Simulation summary

formula, symmetry, case, theory, remark, electron effective mass [m_e], experimental value
Ti2LaNaO6, "P4/mmm, No. 123", -, DFT-r2SCAN, doubtful, 0.66, -
h-BN, P63/mmc, -, rev-vdW-DF2, -, 0.52, -
BiAgCs2IBr5, "I4mm, No. 107", -, SCAN, -, 0.27, -
Sn3TiS8, "R-3m, No. 166", -, DFT-r2SCAN, -, 0.59, -
Rb2N2O3Se2S, Pm, "+1.6% biaxial strain in the (001) plane, other dimensions held", DFT-PBE, doubtful, 1.33, -
roquesite (InCuS2), -, -, rSCAN, doubtful: the gap is so narrow that the bands may be inverted, 0.05, electron mass 0.16 m_e
CdZnTe2, R3m, -1.2% biaxial strain in the (0001) plane, PBE+D3, -, 0.06, -
ZnMg7Se6Te2, "Amm2, No. 38", -, DFT-PBEsol, -, 0.18, -